1. Zr$_2$AgZn intermetallic in #25: DFT-HSE06 (remark: doubtful: it includes the strain energy of another functional's geometry) energy of formation -0.1 eV/atom
2. sodium bismuth fluoride Na$_5$BiF$_8$ in #12: SOGGA11 (remark: doubtful) hole mass (harmonic mean over directions) 5.808 m_e
3. yttrium phosphide YP$_5$ in #11, -0.8% uniaxial strain parallel to [010]: DFT-PBEsol (remark: without LO-TO splitting) top optical phonon 497 cm-1
4. titanium bismuth sulfide TiBiS$_2$ in #187, fixed TiBiSe$_2$ cell: AM05+SOC density of states within about 0.2 eV of the Fermi level 0.500 states/eV per atom, largest spin moment on one atom 0.637 μB, largest orbital moment on one atom, in size 0.020 μB
5. antiperovskite Mn4N in Pm-3m, +1% uniaxial strain along [001]: DFT-HSE06 volume 14 Å³/atom; vs measured: unstrained Mn4N (Pm-3m): volume = 11.57 Å³/atom (diffraction)
6. antifluorite Mg$_2$Si, +1% uniaxial strain parallel to [111]: WC energy relative to the unstrained cell 0.661 meV/atom, uniaxial stress, positive in tension 1.034 GPa
7. iron cobalt aluminum carbide FeCo$_2$AlC in #123, biaxially strained by +2% in the (100) plane, cell otherwise fixed: WC net moment 0.2 μB/atom
8. ZrTaFeAl$_3$ intermetallic in #160: DFT-PBEsol lowest optical phonon at the zone centre (negative if imaginary) 95.42 cm⁻¹
9. sodium strontium scandium fluoride NaSrScF$_6$ in #149: DFT-r2SCAN lowest optical phonon at the zone centre (negative if imaginary) 68.15 cm⁻¹
10. Ba$_4$Zn$_5$Bi intermetallic in #12: DFT-PBEsol bulk modulus 25 GPa
11. Lu$_2$NO in #166: BEEF-vdW density of states within about 0.2 eV of the Fermi level 0.243 states/eV per atom, mean Fermi velocity 7.856 10⁵ m/s, Drude plasma energy (mean over directions) 5.827 eV, Drude plasma energy (in the basal plane) 6.104 eV, Drude plasma energy (along c) 5.231 eV, resistivity times mean free path, ρλ (mean over directions) 12.55 10⁻¹⁶ Ω m²
12. CoNiSn$_2$ intermetallic in #164: PET-OMat-S (machine-learned potential) shear modulus (Hill average) 43.43 GPa, Young's modulus (Hill average) 115.3 GPa, elastic constant C11 148.2 GPa, elastic constant C12 101.3 GPa, elastic constant C13 81.22 GPa, elastic constant C33 181.2 GPa
13. Nb2Pb in I4/mmm: SevenNet-0 (machine-learned potential) (remark: without LO-TO splitting) top optical phonon 167 cm-1
14. Al6As5Sb in C222: DFT-PBEsol bulk modulus 68 GPa
15. TiZn$_3$ intermetallic in #123: vdW-DF3-opt2 density of states within about 0.2 eV of the Fermi level 0.530 states/eV per atom
16. LaMn2SbAs in Cmcm: DFT-PBEsol (remark: without LO-TO splitting) top optical phonon 278 cm-1